ordered In0.5Ga0.5Bi (R3m)
functional: DFT-LDA
lattice constant a: 4.564 Å
lattice constant c: 22.45 Å
density: 7.409 g/cm³
mean distance to the nearest neighbour: 2.757 Å
shortest distance from In to its first shell of neighbours: 2.844 Å
longest distance from In to its first shell of neighbours: 2.877 Å

δ3-molybdenum mononitride, uniaxial strain ε = +2% along [0001]
functional: GGA-PBE
lattice constant a: 5.712 Å
lattice constant c: 5.786 Å
density: 8.934 g/cm³
mean distance to the nearest neighbour: 2.158 Å
shortest distance from Mo to its first shell of neighbours: 2.138 Å
longest distance from Mo to its first shell of neighbours: 2.251 Å
measured: unstrained MoN (hexagonal, P63mc): a = 5.725, c = 5.608 Å (superstructure cell with doubled axes); unstrained MoN (phase not stated): density = 9180 kg/m³

B1 lanthanum monoantimonide, under 2 GPa
functional: r2SCAN meta-GGA
lattice constant a: 6.487 Å
density: 6.344 g/cm³
mean distance to the nearest neighbour: 3.243 Å
shortest distance from La to its first shell of neighbours: 3.243 Å
longest distance from La to its first shell of neighbours: 3.243 Å
change in volume: -3.352 %
measured: LaSb (rock salt, Fm-3m) at ambient pressure: a = 6.49 Å

MgZn3O4 (P-4m2), +3% uniaxial strain along [110]
functional: GGA-PBEsol
lattice constant a: 3.262 Å
lattice constant c: 8.905 Å
density: 4.989 g/cm³
mean distance to the nearest neighbour: 1.973 Å
shortest distance from O to its first shell of neighbours: 1.971 Å
longest distance from O to its first shell of neighbours: 1.978 Å

Sn2GePb (P3m1), uniaxial strain ε = -1% along [0001]
functional: GGA-PBEsol
lattice constant a: 4.507 Å
lattice constant c: 7.427 Å
density: 6.574 g/cm³
mean distance to the nearest neighbour: 2.743 Å
shortest distance from Pb to its first shell of neighbours: 2.718 Å
longest distance from Pb to its first shell of neighbours: 2.829 Å

ordered InP0.5As0.5 (P-4m2), (001)-plane biaxial strain: +1.5%
functional: GGA-PBEsol
lattice constant a: 4.287 Å
lattice constant c: 5.870 Å
density: 5.165 g/cm³
mean distance to the nearest neighbour: 2.584 Å
shortest distance from P to its first shell of neighbours: 2.570 Å
longest distance from P to its first shell of neighbours: 2.570 Å

antiperovskite tetramanganese nitride (Pm-3m)
functional: GGA-PBE
remark: doubtful
lattice constant a: 3.739 Å
density: 7.424 g/cm³
mean distance to the nearest neighbour: 2.025 Å
measured: a = 3.867 Å (diffraction), density = 6.76 g/cm³ (X-ray)

PbGeCO6 (P2)
functional: GGA-PBE
lattice constant a: 4.841 Å
lattice constant b: 5.646 Å
lattice constant c: 5.179 Å
density: 4.992 g/cm³
mean distance to the nearest neighbour: 1.597 Å
β of the conventional cell: 114.3 °

AgZr5Sb3 (P6_3/mcm)
functional: GGA-PBE
lattice constant a: 8.727 Å
lattice constant c: 5.898 Å
density: 7.933 g/cm³
mean distance to the nearest neighbour: 2.915 Å
shortest distance from Sb to its first shell of neighbours: 2.970 Å
longest distance from Sb to its first shell of neighbours: 3.103 Å

Al4PAs3 (P-4m2)
functional: GGA-PBEsol
lattice constant a: 3.981 Å
lattice constant c: 11.25 Å
density: 3.388 g/cm³
mean distance to the nearest neighbour: 2.430 Å

rock-salt terbium(III) nitride, uniaxial strain ε = +1.6% along [111]
functional: GGA-PBE
lattice constant a: 4.925 Å
density: 9.618 g/cm³
mean distance to the nearest neighbour: 2.462 Å
shortest distance from Tb to its first shell of neighbours: 2.462 Å
longest distance from Tb to its first shell of neighbours: 2.462 Å
mean transverse strain: -0.294 %
measured: unstrained TbN (NaCl type, Fm-3m): a = 4.933 Å; unstrained TbN (cubic, Fm-3m): density = 9.55 g/cm³ (298 K)

beta-trisilicon tetranitride (P6_3/m), uniaxial strain ε = -1% along [1-100]
functional: GGA-PBE
lattice constant a: 7.612 Å
lattice constant c: 2.929 Å
density: 3.148 g/cm³
mean distance to the nearest neighbour: 1.740 Å
shortest distance from Si to its first shell of neighbours: 1.736 Å
longest distance from Si to its first shell of neighbours: 1.748 Å
measured: unstrained Si3N4 (β, P63/m): a = 7.61, c = 2.92 Å, density = 3.1 g/cm³ (ceramic, hot-pressed)